{"formula": "Hf4AsSnN2", "sg": "P-6m2", "xc": "r2SCAN+rVV10", "formation energy [eV/atom]": -1.3}
{"formula": "CdSn3Se4", "sg": "P4/mmm", "xc": "DFT (r2SCAN)", "formation energy [eV/atom]": -0.5}
{"formula": "Ag2AlF5", "sg": "Immm", "xc": "DFT-LDA", "remark": "doubtful: it includes the strain energy of another functional's geometry", "formation energy [eV/atom]": -2.4}
{"formula": "In3BiTa4O16", "sg": "P1", "xc": "DFT (r2SCAN)", "formation energy [eV/atom]": -2.5}
{"formula": "PtPbPO6", "sg": "P312", "xc": "r2SCAN+rVV10", "formation energy [eV/atom]": -1.3}
{"formula": "WV2B6", "sg": "P6/mmm", "xc": "WC", "formation energy [eV/atom]": -0.6}
{"formula": "Ge2P2Te5", "sg": "P-3m1", "xc": "DFT-LDA", "formation energy [eV/atom]": 0.0}
{"formula": "Cu2InGaTe2Se2", "sg": "P1", "xc": "PET-OMAD-S (machine-learned potential)", "formation energy [eV/atom]": -0.3}
{"formula": "Hf4PbGeAs6", "sg": "I-42m", "xc": "DFT-LDA", "formation energy [eV/atom]": -0.6}
{"formula": "Au2ZnSb", "sg": "R3m", "xc": "DFT (PBEsol)", "formation energy [eV/atom]": -0.1}
{"formula": "Ge3Sn2C3", "sg": "Fmm2", "xc": "DFT (r2SCAN)", "formation energy [eV/atom]": 0.6}
{"formula": "InAlBP3", "sg": "Pmn21", "xc": "DFT (r2SCAN)", "formation energy [eV/atom]": -0.3}
{"formula": "Ti2Ir2RhPt3", "sg": "Fmmm", "xc": "BLYP", "remark": "doubtful: it includes the strain energy of another functional's geometry", "formation energy [eV/atom]": -0.7}
{"formula": "VNi8", "sg": "I4/mmm", "xc": "DFT (r2SCAN)", "formation energy [eV/atom]": -0.1}
{"formula": "In4NPAs2", "sg": "R3m", "xc": "DFT (PBEsol)", "formation energy [eV/atom]": 0.0}
{"formula": "CsLi2TeI", "sg": "I4mm", "xc": "r2SCAN-L", "formation energy [eV/atom]": -1.4}
{"formula": "ScBiSe", "sg": "I4/mmm", "xc": "SOGGA11", "formation energy [eV/atom]": -1.0}
{"formula": "TaZr3Ti2N6", "sg": "P-3m1", "xc": "N12", "formation energy [eV/atom]": -1.5}
{"formula": "Mg3HgO4", "sg": "P4/nmm", "xc": "DFT (r2SCAN)", "formation energy [eV/atom]": -2.2}
{"formula": "niobium diantimonide (NbSb2)", "sg": "Immm", "xc": "DFT (PBEsol)", "formation energy [eV/atom]": 0.3}
{"formula": "wurtzite aluminium nitride", "measured": "formation enthalpy -318 kJ/mol (298 K, Kubaschewski thermochemical tables)", "xc": "DFT (PBEsol)", "formation energy [eV/atom]": -1.5}
{"formula": "LaTi2Ga4", "sg": "I4/mmm", "xc": "DFT (PBEsol)", "formation energy [eV/atom]": -0.5}
{"formula": "KSnH", "sg": "Ama2", "xc": "DFT (r2SCAN)", "formation energy [eV/atom]": -0.2}
{"formula": "KNa2SbO4", "sg": "I-42m", "xc": "DFT-LDA", "formation energy [eV/atom]": -1.7}
{"formula": "Ba2CrNbO6", "sg": "Fm-3m", "xc": "MS1", "remark": "not the ground state", "formation energy [eV/atom]": -2.9}
{"formula": "Ca6SnSe2S6", "sg": "Fm-3m", "xc": "PET-OMat-S (machine-learned potential)", "formation energy [eV/atom]": -1.7}
{"formula": "Pb2GeSi2", "sg": "R-3m", "xc": "TM", "remark": "doubtful: it includes the strain energy of another functional's geometry", "formation energy [eV/atom]": 0.3}
{"formula": "Ca2Rh3Sb", "sg": "R-3m", "xc": "BLYP", "formation energy [eV/atom]": -0.7}
{"formula": "ZrVCu", "sg": "Imma", "xc": "DFT (PBEsol)", "formation energy [eV/atom]": 0.0}
{"formula": "BeCd3Se4", "sg": "I-42m", "xc": "DFT (PBEsol)", "formation energy [eV/atom]": -0.6}
{"formula": "NaSnGaF6", "sg": "P312", "xc": "DFT (r2SCAN)", "formation energy [eV/atom]": -2.7}
{"formula": "KRbSrZn2Se4", "sg": "Cm", "xc": "DFT (r2SCAN)", "formation energy [eV/atom]": -1.4}